First-principles data

monoclinic Sr2LaWO6 (space group C2/m, no. 12), biaxially strained by +1% in the (001) plane, cell otherwise fixed by AM05 => computed band-gap energy 0.0 eV
AgC2N3 (space group Cmcm), +2% uniaxial strain along [001] by TASK => computed band-gap energy 4.0 eV
orthorhombic Ba4NiAgO8 (space group Cmmm, no. 65), under uniaxial strain of -2% in the [100] direction by r²SCAN => computed band-gap energy 0.0 eV
monoclinic BeCu2SnSe4 (space group C2, no. 5) by HSE => computed band-gap energy 1.2 eV
cubic Hf4O (space group Pm-3m, no. 221) by N12-SX => computed band-gap energy 0.0 eV
carbon dioxide-III, P = 4 GPa by rVV10 (remark: doubtful: two programs disagree under rVV10) => computed band-gap energy 6.3 eV
trigonal InAl5B2N8 (space group P3m1, no. 156) by GGA-PBEsol => computed band-gap energy 1.1 eV
trigonal Li2TeF6 (space group P-31c, no. 163) by HSE => computed band-gap energy 4.9 eV
monoclinic C7H4Cl2O (space group P2_1, no. 4) by DSH => computed band-gap energy 5.3 eV
hexagonal antimony(III) oxide (space group P6_3mc, no. 186), P = 12 GPa by HSE => computed band-gap energy 1.4 eV; vs measured: Sb2O3 (Fd-3m) at ambient pressure: optical gap = 4.0 eV (roughly, for indirect transitions, at an unstated temperature, by optical measurements)
orthorhombic C5BCl2MnO5 (space group Fdd2, no. 43), P = 1 GPa by rVV10 => computed band-gap energy 3.4 eV
As2Se3 (space group C2/m), at 4.5 GPa by DFT-LDA => computed band-gap energy 0.4 eV; vs measured: As2Se3 (P21/c) at ambient pressure: band gap = 1.99 eV (single crystal, 10 K, electroabsorption)